PbZrS3 (Pnma): calculated and measured properties

Volume. Calculations give 23.16 Å³/atom with PET-OMAD-S (machine-learned potential), 22.24 Å³/atom with DFT-LDA, 25.08 Å³/atom with PET-OMat-S (machine-learned potential), 25.17 Å³/atom with DFT (PBE), 21.41 Å³/atom with PET-OMAD-S+D3(BJ) (machine-learned potential), 23.2 Å³/atom with r2SCAN+rVV10, 24.68 Å³/atom with PET-MAD-S 1.6 (machine-learned potential), 22.49 Å³/atom with HSE06+D3, 24.63 Å³/atom with DFT (r2SCAN) and 22.7 Å³/atom with DFT (PBEsol). In the lab it is 23.63 Å³/atom (diffraction).